Calculated properties

compound; space group; case; functional; remark; result; experimental value
2H-SnS2; P-3m1; -; r²SCAN+D3(BJ); doubtful: two programs disagree under rev-vdW-DF2; lattice thermal conductivity κL along c at 300 K 2.287 W/mK; SnS2 (P-3m1): thermal conductivity = 3.45 W/(m K) (nanostructure, 16 nm, in the basal plane, 295 K, microfabricated thermoelectric measurement platform)
Nb3W; Fm-3m; -; SOGGA; -; lowest q = 0 optical phonon frequency ν_opt (minus sign if imaginary) 170.1 cm^-1; -
AlIn3SbAs3; Pmm2; -; DFT-LDA; doubtful: the gap is so narrow that the bands may be crossed or inverted; theoretical energy gap 0.02 eV; -
K2InCl5; C2; -; GGA-PBEsol; -; "lowest q = 0 optical phonon frequency ν_opt (minus sign if imaginary) 47.94 cm^-1; orientationally averaged electronic relative permittivity εr,∞ 2.434; isotropically averaged refractive index n(λ → ∞) 1.560"; -
CuSrBaAs2; Cmc21; shear strain of +1.5% between the [001] and [010] directions; GGA-PBEsol; without LO-TO splitting; top zone-centre optical mode 204 cm^-1; -
CdRbClBr2; P21/m; -; PET-OMAD-S (machine-learned potential); -; mean atomic volume 31.8 A^3/atom; -
AgCNS; Pnnm; (001) biaxial strain, ε = +1.5%; HSE; without LO-TO splitting; top zone-centre optical mode 2257 cm^-1; unstrained AgCNS (C2/c): highest zone-centre phonon = 2150 cm⁻¹ (powder, Raman)
NiRhY2; P4/mmm; -; HSE; -; mean atomic volume 19.5 A^3/atom; -
InCu2BTe2Se2; P1; -; r²SCAN; without LO-TO splitting; top zone-centre optical mode 509 cm^-1; -
Tl2ZnSe4; I-4; -; GGA-PBEsol; without LO-TO splitting; top zone-centre optical mode 212 cm^-1; -
AlVCdO4; Imma; -; r²SCAN; -; total magnetic moment per atom 0.29 μB/atom; -
Au3Ag; Pmm2; -; vdW-DF-cx; -; mean atomic volume 17.1 A^3/atom; -